Compound	Space group	Case	Theory	Result	experiment
Li2CaSiO4	I-42m	-	r2SCAN meta-GGA	unit cell dimension a 5.032 Å; length of lattice vector c 6.454 Å; calculated density 2.967 g cm⁻³; average nearest-neighbor distance 1.813 Å; min. internuclear distance 1.641 Å	a = 5.047, c = 6.486 Å (diffraction)
ordered Si₀.₅Sn₀.₂₅Ge₀.₂₅	Pmm2, orthorhombic	Al_Si center (next to 4 Sn), 1 in 12	r2SCAN meta-GGA	unit cell dimension a 4.070 Å; cell length b 12.35 Å; length of lattice vector c 5.800 Å; mean dopant-site bond length (CN = 4) 2.609 Å; change in cell volume per atom 0.705 %	-
hexagonal WO₃	P6/mmm, hexagonal	-	r2SCAN meta-GGA	unit cell dimension a 7.381 Å; length of lattice vector c 3.797 Å; calculated density 6.446 g cm⁻³; average nearest-neighbor distance 1.900 Å; min. internuclear distance 1.898 Å	a = 7.298, c = 3.899 Å (diffraction); WO3 (P21/c): density 7.16 g/cm³
ordered Ga₀.₈Al₀.₂Sb	Cm, monoclinic	-	DFT (PBE)	unit cell dimension a 7.620 Å; cell length b 4.400 Å; length of lattice vector c 18.11 Å	-
Ge₂SiN₄	I-42d, tetragonal	-	DFT (PBEsol)	unit cell dimension a 6.731 Å; length of lattice vector c 6.612 Å	-
Zr3Ti4N7	Immm	Sn substituting for Ti (site 2 of 2), 12.5% Sn	DFT (PBE)	unit cell dimension a 3.148 Å; cell length b 4.462 Å; length of lattice vector c 22.00 Å; mean dopant-site bond length (CN = 6) 2.229 Å; change in cell volume per atom 2.567 %	-
Si4Ge3C	P-43m	N substituting for Ge, 1 in 12	DFT (PBEsol)	unit cell dimension a 5.151 Å; mean dopant-site bond length (CN = 4) 1.970 Å; change in cell volume per atom -4.664 %	-
Ti₅TaAl₂C₄	P3m1, trigonal	Zn_Al center (next to 6 Al, 3 Ta and 3 Ti), 25% Zn	DFT (PBEsol)	unit cell dimension a 3.066 Å; length of lattice vector c 18.44 Å; mean dopant-site bond length (CN = 12) 2.950 Å; change in cell volume per atom -0.156 %	-
CoCuAl2	Pmc21	-	DFT (PBE)	unit cell dimension a 4.057 Å; cell length b 5.083 Å; length of lattice vector c 4.941 Å; calculated density 5.751 g cm⁻³; average nearest-neighbor distance 2.467 Å; min. internuclear distance 2.433 Å	-
Ta₂Nb₄AsP₅	Imm2, orthorhombic	Zr_Nb center (site 4 of 4), 25% Zr	r2SCAN meta-GGA	unit cell dimension a 3.376 Å; cell length b 3.364 Å; length of lattice vector c 35.08 Å; mean dopant-site bond length (CN = 6) 2.637 Å; change in cell volume per atom 2.784 %	-
SiGe2C	P-4m2	-	DFT (PBEsol)	unit cell dimension a 3.567 Å; length of lattice vector c 5.162 Å	-
InBF4	Pnma	-	r2SCAN meta-GGA	unit cell dimension a 9.011 Å; cell length b 5.593 Å; length of lattice vector c 7.235 Å	a = 9.173, b = 5.727, c = 7.349 Å (diffraction, on the paper's own axes)
MoVSeTe₃	P3m1, trigonal	Br_Te center (site 1 of 3), 1 in 12	r2SCAN+D3(BJ)	unit cell dimension a 3.511 Å; length of lattice vector c 13.46 Å; mean dopant-site bond length (CN = 3) 2.611 Å; change in cell volume per atom -1.076 %	-
ordered SnS₁.₂₅Se₀.₇₅	P3m1, trigonal	-	PBE+D3(BJ)	unit cell dimension a 3.725 Å; length of lattice vector c 23.60 Å	-
GeSe2	I-42d	P substituting for Se, 1 in 16	DFT (PBE)	unit cell dimension a 5.975 Å; length of lattice vector c 9.723 Å; mean dopant-site bond length (CN = 2) 2.353 Å; change in cell volume per atom -1.818 %	-
Sc₅InN₆	P-3m1, trigonal	-	DFT (PBEsol)	unit cell dimension a 3.187 Å; length of lattice vector c 15.51 Å	-
TiSSe	P3m1, trigonal	Cl_Se center, 1 in 9	PBE+D3(BJ)	unit cell dimension a 3.414 Å; length of lattice vector c 5.750 Å; mean dopant-site bond length (CN = 3) 2.533 Å; change in cell volume per atom 0.132 %	-
Sr₂VO₄	-	thin film exposing the (001) face, about 13 Å thick	DFT (PBEsol)	unit cell dimension a 3.778 Å; average nearest-neighbor distance 2.101 Å; thickness between the outermost atoms 10.25 Å	-
In₂AlAs₂Sb	P3m1, trigonal	under -1.6% of biaxial strain in the (0001) plane (on the ordered crystal's own axes)	DFT (PBEsol)	unit cell dimension a 4.240 Å; length of lattice vector c 10.70 Å	-
alpha-SnO	P4/nmm, tetragonal	-	PBE+D3(BJ)	unit cell dimension a 3.837 Å; length of lattice vector c 4.759 Å; calculated density 6.385 g cm⁻³; average nearest-neighbor distance 2.241 Å; average bond length from Sn to its 4 closest atoms 2.241 Å	a = 3.802, c = 4.836 Å (litharge type (B10), 299 K), density 6.446 g/cm³ (tetragonal, 273 K)
PbSnO₂	P4/nmm, tetragonal	N_O center (next to 4 Pb), under +1.6% of biaxial strain in the (001) plane, 12.5% N	PBE+D3(BJ)	unit cell dimension a 3.994 Å; length of lattice vector c 9.574 Å; mean dopant-site bond length (CN = 4) 2.290 Å; change in cell volume per atom -0.898 %	-
In₃Al₃As₅Sb	Cm, monoclinic	-	DFT (PBE)	unit cell dimension a 14.08 Å; cell length b 4.273 Å; length of lattice vector c 12.09 Å; lattice angle β of the conventional cell 115.2 deg	-
NiAs-type ZrTe	-	-	DFT (PBE)	unit cell dimension a 3.749 Å; length of lattice vector c 7.926 Å	a = 3.953, c = 6.647 Å (NiAs type, 298 K)
TaMoSe4	P-6m2	-	PBE+D3(BJ)	unit cell dimension a 3.354 Å; length of lattice vector c 12.65 Å	-
B₆P	R-3m, rhombohedral	S_P center, 1 in 4	r2SCAN meta-GGA	unit cell dimension a 5.964 Å; length of lattice vector c 11.99 Å; mean dopant-site bond length (CN = 3) 1.882 Å; change in cell volume per atom 0.883 %	-
tetragonal GeO₂	-	-	DFT (PBEsol)	unit cell dimension a 4.426 Å; length of lattice vector c 2.886 Å	a = 4.394, c = 2.852 Å (rutile)
Li₂Mg	Cmcm, orthorhombic	-	DFT (PBE)	unit cell dimension a 4.887 Å; cell length b 10.27 Å; length of lattice vector c 4.896 Å	-
tellurantimony (Sb₂Te₃)	-	Bi_Te center (3-fold site), 1 in 21	PBE+D3(BJ)	unit cell dimension a 4.267 Å; length of lattice vector c 30.15 Å; mean dopant-site bond length (CN = 3) 3.044 Å; change in cell volume per atom -0.323 %	-
In₃GaSe₃S	P3m1, trigonal	C_Ga center, 1 in 4	PBE+D3(BJ)	unit cell dimension a 3.918 Å; length of lattice vector c 16.18 Å; mean dopant-site bond length (CN = 4) 2.008 Å; change in cell volume per atom -1.909 %	-
LiNO3	R-3c	Mn substituting for Li, 1 in 8	DFT (PBEsol)	unit cell dimension a 4.691 Å; length of lattice vector c 15.01 Å; mean dopant-site bond length (CN = 6) 2.129 Å; change in cell volume per atom 0.948 %	-
YSc₂InN₄	Pmm2, orthorhombic	-	DFT (PBEsol)	unit cell dimension a 3.266 Å; cell length b 4.623 Å; length of lattice vector c 6.518 Å; calculated density 5.900 g cm⁻³; average nearest-neighbor distance 2.257 Å; average bond length from In to its 6 closest atoms 2.352 Å	-
CuSn₄	Ccce, orthorhombic	-	DFT (PBE)	unit cell dimension a 6.396 Å; cell length b 12.04 Å; length of lattice vector c 6.383 Å; calculated density 7.277 g cm⁻³; average nearest-neighbor distance 2.803 Å; min. internuclear distance 2.803 Å	-